ZnTiO₃ (space group P2₁/c, #14); r2SCANh; theoretical E_g 4.1 eV; vs measured: ZnTiO3 (R-3): band gap 3.1 eV
hexagonal Li₂O₂; r2SCAN+rVV10; bulk modulus B_0 84 GPa; vs measured: bulk modulus 94.77 GPa (powder, synchrotron XRD in a diamond anvil cell to 57 GPa)
Ce₂Lu₁₀Pt₃Al₂Sn₇O₄₂ (space group P3̄m1, #164); DFT-r2SCAN; mass per unit volume 8.71 g/cm3; formation energy with respect to competing phases 47 meV per atom; atomization energy per atom 6.03 eV atom⁻¹
V2AlC MAX phase (space group P63/mmc), (10-10) surface; DFT-r2SCAN; vacuum work function 4.3 eV
ZnBe₃Te₄ (space group Cm, #8); DFT-r2SCAN; magnetic moment per atom 0.0 μB/atom
B₂P₂O₇F₂ (space group P1̄, #2); DFT-r2SCAN; optical permittivity ε_opt 2.37; frequency of the softest optical mode at the Brillouin-zone center 120 cm-1; highest Γ-point phonon frequency including LO–TO splitting 1338 cm-1
chalcopyrite CdSiAs₂; DFT-HSE06; theoretical E_g 1.5 eV; vs measured: band gap 1.55 eV (chalcopyrite, at Γ)
Ni₂InGa (space group Pmm2, #25), spin-orbit: if heavy; phonons alone in r2SCAN, at 300 K; intrinsic (phonon-limited) resistivity ρ_e-ph at T = 300 K (r²SCAN plus SOC correction, if any) 7.90 μΩ cm; electron mean free path λ at 300 K (r2SCAN, with any SOC correction) 18.8 nm
Hg₂SbAs₂P (space group P2₁, #4); DFT-HSE06; theoretical E_g 0.8 eV
HgZn₂Sb₃ (space group P2₁/c, #14), temperature: 600, bands: hse06, carriers: holes, doping: 19; perturbation theory (r2SCAN); high-frequency dielectric constant used as input to AMSET 25.3
Sc₃SiTe₂ (space group P3̄m1, #164); DFT-r2SCAN; bulk modulus B_0 68 GPa
Cu₂InO₄ (space group R3̄m, #166); DFT-r2SCAN; mean atomic volume 11 Å³/atom
Ge2N2Te (space group Cmc21); DFT-r2SCAN; E_f 0.0 eV atom⁻¹
CsRbHgGe (space group Ama2); DFT-HSE06; theoretical direct band gap 0.79 eV
Ba3Nb4O12 (space group Im-3m); DFT-r2SCAN; mean atomic volume 14 Å³/atom
FeNiAs₆ (space group Pn3̄, #201); DFT-r2SCAN; magnetic moment per atom 0.0 μB/atom